First-principles data

compound & space group & case & measured & method & remark & volume [Å³/atom] \\
\hline
HgKN3O6 & R3, No. 146 & - & - & CAM-B3LYP & - & 14.7 \\
triclinic Al$_{5}$GaN$_{5}$As & P1 & (001) plane strained biaxially by -1.2% & - & HSE06 & - & 11.9 \\
orthorhombic PbMg$_{2}$Se$_{2}$Te & Immm & - & - & PBEsol & - & 25.3 \\
orthorhombic TaMnIr$_{2}$ & Pmmm & (001) plane strained biaxially by -0.75% & - & PET-OMat-S (machine-learned potential) & not the ground state & 14.6 \\
orthorhombic Y$_{4}$SiGeS$_{2}$ & Cmmm & - & - & PET-MAD-S 1.6 (machine-learned potential) & - & 23.5 \\
ScRhGaAl4 & P4/mmm & - & - & HSE06 & - & 16.8 \\
monoclinic Ga$_{2}$Al$_{3}$AsSb$_{4}$ & Cm & uniaxially strained by -2% along [010] & - & PET-OMat-S (machine-learned potential) & - & 28.5 \\
tetragonal MgIn$_{2}$GeN$_{4}$ & I-42m & - & - & M06-SX & - & 13.4 \\
tetragonal Na$_{2}$PbSiSe$_{4}$ & I-42m & - & - & PBEsol & - & 26.5 \\
Hf2MoCd & P4/mmm & - & - & PBEsol & - & 19.2 \\
orthorhombic Hf$_{3}$NbCN$_{2}$ & Imm2 & - & - & PBEsol & - & 13.0 \\
trigonal Sb$_{3}$Ga$_{3}$N$_{5}$As & P3m1 & (0001) plane strained biaxially by -0.5% & - & r²SCAN+D3(BJ) & - & 17.3 \\
cubic MgMnIrPt & F-43m & - & - & rMS-RPBEl & not the ground state & 14.6 \\
body-centered cubic silver & - & - & Ag (Fm-3m): volume = 17.06 Å³/atom (diffraction) & SCC-DFTB (tight binding) & - & 19.3 \\
trigonal PbCd$_{2}$SeTe$_{2}$ & P3m1 & - & - & PET-OMAD-S (machine-learned potential) & - & 35.4 \\
rhombohedral HgZn$_{6}$Se$_{7}$ & R3m & - & - & Stillinger-Weber (force field) & - & 23.5 \\
orthorhombic Ni$_{3}$CuAl$_{4}$ & Pmmm & - & - & AM05 & - & 12.0 \\
CrRh3 & Pm-3m & +2% biaxial strain in the (001) plane & - & r2SCAN & doubtful & 14.1 \\
Ruddlesden-Popper Sr2SnO4 & I4/mmm & - & - & PBEsol & - & 14.7 \\
orthorhombic titanium monosilicide & Cmmm & - & - & PBEsol & - & 14.1 \\
CaAgGa3 & I4mm & - & - & r2SCAN & - & 20.0 \\
orthorhombic silver(II) fluoride & Cmce & (010) plane strained biaxially by +1.5% & unstrained AgF2 (Pbca): volume = 13.80 Å³/atom (diffraction) & rVV10 & - & 14.7 \\
monoclinic C$_{7}$H$_{5}$IO$_{2}$ & P2$_{1}$ & at 3 gigapascals & C7H5IO2 (P21) at ambient pressure: volume = 11.98 Å³/atom (153 K, diffraction) & HSE06+D3(BJ) & - & 10.1 \\
UBi2O6 & P-3m1 & +3% biaxial strain in the (0001) plane & - & SevenNet-0+D3(BJ) (machine-learned potential) & - & 14.3 \\